Computed values

1. Ga$_{3}$AlPAs$_{3}$ (P3m1), under biaxial strain of -1% in the (0001) plane: HSE06 calculated VBM–CBM gap 1.78 eV
2. Sc$_{2}$GeTe (R3m): PBEsol calculated VBM–CBM gap 0.00 eV
3. lead monoselenide (PbSe) (P3m1): r²SCANh calculated VBM–CBM gap 0.72 eV; vs experiment: PbSe (phase not stated): band gap 0.26 eV (direct, at L point)
4. magnesium boronitride (Mg$_{3}$BN$_{3}$) (P4/mmm), under biaxial strain of +0.8% in the (001) plane: mBJ calculated VBM–CBM gap 1.11 eV
5. Bi$_{4}$Se$_{3}$O$_{4}$ (Amm2): DD-RSH-CAM calculated VBM–CBM gap 1.22 eV
6. K$_{2}$YBiS$_{4}$ (P2/m), [100] axis strained uniaxially by +2.25%: HISS+SOC calculated VBM–CBM gap 2.52 eV
7. HfPdZnSi$_{2}$ (I$\bar{4}$m2): WC calculated VBM–CBM gap 0.00 eV
8. P$_{2}$Te$_{5}$ (Fdd2): r2SCAN (remark: doubtful: it relaxed to a cell whose proportions differ from the given one's by over 8%) calculated VBM–CBM gap 1.19 eV
9. CdAg (P4/nmm), cell parameters taken from AuAg: r²SCAN+D4 calculated VBM–CBM gap 0.00 eV; vs experiment: unstrained CdAg (Pm-3m): band gap 0 eV (metallic, no gap)
10. Pb$_{2}$Sn$_{2}$CdTe$_{5}$ (P3m1): r2SCAN calculated VBM–CBM gap 0.97 eV
11. InAl$_{3}$N$_{2}$As$_{2}$ (P3m1), under biaxial strain of -0.5% in the (11$\bar{2}$0) plane: HSE06 calculated VBM–CBM gap 0.00 eV
12. Cu2HgSnSe2Te2 (C2): r2SCAN calculated VBM–CBM gap 0.00 eV
13. Hf$_{2}$ZrS$_{6}$ (Cm), +2% [100] uniaxial strain, lateral dimensions fixed: PBEsol calculated VBM–CBM gap 0.82 eV
14. VAu$_{4}$ (C2/m): HISS calculated VBM–CBM gap 0.00 eV
15. MnCo2Ge (Fm-3m), at 7.5 GPa: HISS calculated VBM–CBM gap 0.00 eV; vs experiment: MnCo2Ge (L21 Heusler, Fm-3m) at ambient pressure: band gap 0 eV (metallic, no gap)
16. Tl$_{2}$O$_{2}$ClI (Pmm2): HSE06+D3(BJ) calculated VBM–CBM gap 0.57 eV
17. V$_{2}$W$_{2}$O$_{11}$ (R$\bar{3}$m): DD-r²SCANH calculated VBM–CBM gap 1.97 eV
18. HfZrMoCu (P4mm): HSE06 calculated VBM–CBM gap 0.00 eV
19. Be$_{3}$Zn$_{3}$S$_{5}$Se (P3m1), under biaxial strain of +1% in the (0001) plane: PBEsol calculated VBM–CBM gap 2.03 eV
20. cubic MgTi$_{2}$O$_{4}$, [001] axis strained uniaxially by +1%: HSE06 calculated VBM–CBM gap 0.00 eV
21. LiBSiS4 (I-4): DD-RSH-CAM calculated VBM–CBM gap 4.60 eV
22. Ba$_{4}$CaTe$_{5}$ (I4/mmm), +2.4% biaxial (110) strain at constant perpendicular cell length: PBE0 calculated VBM–CBM gap 2.99 eV
23. RbSc2Br7 (Cmmm): MS0 calculated VBM–CBM gap 2.44 eV
24. MgY$_{2}$GeO$_{6}$ (R$\bar{3}$): HSE06 calculated VBM–CBM gap 6.81 eV